monoclinic lanthanum manganite (LaMnO3) in C2/c was studied in r2SCAN+U, where its log moment slope with log volume equals 0.25 and its hydrostatic bulk modulus equals 170 GPa. Experimentally, LaMnO3 (Pnma) has a bulk modulus of 97 GPa (XRD equation of state).
monoclinic Cs2Sc2UTe6 (cesium scandium uranium telluride) in C2/m was studied in HSE, where its calculated band gap equals 1.77 eV.
Within r²SCAN, the neutral point defect v_Al in cubic Mn2VAl intermetallic in Fm-3m (aluminum chemical potential at its upper limit) is found to have a unrelaxed formation energy of 3.52 eV.
the ZnSnSb2(100)/AgI(100) interface, lattice match 2 was studied in r2SCAN+rVV10, where its interface dipole equals -0.34 eV.
Within r2SCAN+rVV10 with HSE06 band edges, P63/mmc Hf(0001) on I23 Bi12SiO20(110) (remark: this method failed a lab check: a barrier's change between two metals on one substrate) is found to have an electron barrier of 1.34 eV.
The point defect V_O in tetragonal lanthanum niobate (LaNbO4) in I41/a was studied in HSE, where its transition level below conduction band (-1/-2) equals 0.52 eV.
triclinic Ho5V2O12 (holmium vanadium oxide) in P-1 was studied in r2SCAN+U shifted to the HSE06 gap, where its refractive index at 589 nm equals 1.52.
Within r²SCAN, the 193Ir Mössbauer resonance in tetragonal Zr6IrPt intermetallic in I4/mmm is found to have a quadrupole splitting (Ir) of -3.08 mm/s, a field gradient Vzz (Ir) of -20.0 ×10²¹ V/m² and a field gradient's asymmetry (Ir) of 0.00.
Within HSE06 + SOC, tetragonal Sr4CaTe5 (strontium calcium telluride) in I4/mmm is found to have a undoped Seebeck coefficient (a, 900 K) of -348 μV/K.
Within r²SCAN, tetragonal Ti4CuAu intermetallic in P4/mmm is found to have a field gradient Vzz (Au) of -17.2 ×10²¹ V/m² and a field gradient's asymmetry (Au) of 0.00.
tetragonal Fe2NiIr6 intermetallic in P42/mnm was studied in r2SCAN + SOC, where its orbital moments (spins along c, Ni) equals 0.009 μB and its orbital moments (spins along [110], Ni) equals 0.017 μB.
The point defect Ge_i in monoclinic GeTa2O6 in Cc was studied in r2SCAN with HSE06 band edges (remark: further charges may be stable), where its transition level below conduction band (+2/0) equals 0.26 eV.
Holes in the valence band of cubic HfFeIrAl intermetallic in F-43m was studied in HSE06 + SOC, where its Seebeck coefficient at 600 K (doping 1e+18 per cm³) equals 535 μV/K, its Seebeck coefficient at 600 K (doping 1e+19 per cm³) equals 339 μV/K, its Seebeck coefficient at 600 K (doping 1e+20 per cm³) equals 159 μV/K and its Seebeck coefficient at 600 K (doping 1e+21 per cm³) equals 66 μV/K.
Within r2SCAN+rVV10 with HSE06 band edges, a film of YSF(10-10) on BiOI(001) (remark: this method missed its lab check) is found to have a conduction offset (film less substrate) of 1.39 eV.
Within r2SCAN+rVV10 shifted to the HSE06 gap, monoclinic KAuI3 (potassium gold iodide) in P21/c is found to have a direct absorption at 589 nm of 24 per μm.
Within r²SCAN, a-Mo59Ni12Ta29 (remark: a learned potential made the glass; the density missed its lab check) is found to have a Young's modulus of 130.763 GPa.
Within r2SCAN + SOC, holes in the valence band of hexagonal In2TeSe in P-6m2 (remark: The undoped crystal's own electrons and holes change the coefficient by 10 μV/K or more up to 10¹⁸ per cm³ at 600 K and up to 10¹⁹ at 900 K, and the second set's often at heavier doping and lower temperature too. Those values, of which some even have their sign reversed, hang on the gap, and on giving electrons and holes the same relaxation time. r2SCAN usually makes a gap too narrow. HSE06 gives these bands a gap of 0.59 eV) is found to have a Seebeck coefficient at 300 K (doping 1e+21 per cm³) of 11 μV/K.
Within HSE06 + SOC, GaN/In0.25Al0.75N, coherently strained to (0001)-oriented ZnO (remark: this method failed a lab check: barrier for holes) is found to have a hole barrier from the first layer into the second of 0.377 eV.
HgCdTe2 in Pbcn was studied in r2SCAN+rVV10, where its field gradient Vzz (Hg) equals -62.2 ×10²¹ V/m², its field gradient's asymmetry (Hg) equals 0.10, its quadrupole coupling size (Hg) equals 582 MHz and its highest NQR line (Hg) equals 292 MHz.
tetragonal BaHg2O2Cl2 in P4/mbm was studied in r²SCAN, where its field gradient Vzz (Hg) equals -56.2 ×10²¹ V/m² and its field gradient's asymmetry (Hg) equals 0.06.
The 197Au Mössbauer resonance in hexagonal Sc3AuAl3Si2 (scandium gold aluminum silicide) in P-62m was studied in r²SCAN, where its quadrupole splitting (Au) equals -0.70 mm/s, its field gradient Vzz (Au) equals -6.59 ×10²¹ V/m² and its field gradient's asymmetry (Au) equals 0.00.
The 197Au Mössbauer resonance in monoclinic Rb8Au2O3 (rubidium gold oxide) in C2/m was studied in r2SCAN+rVV10, where its quadrupole splitting (Au) equals 0.29 mm/s, its field gradient Vzz (Au) equals 2.61 ×10²¹ V/m² and its field gradient's asymmetry (Au) equals 0.48.
tetragonal La3MnN5 (lanthanum manganese nitride) in I4/mcm was studied in HSE, where its calculated band gap equals 0.63 eV.
Within r2SCAN + SOC, monoclinic CrNb2Se4 (chromium niobium selenide) in C2/m is found to have an orbital moments (spins along [0.32 0 1], Cr) of -0.004 μB, an orbital moments (spins along [0.32 0 1], Nb) of -0.003 μB and an orbital moments (spins along b, Cr) of 0.008 μB.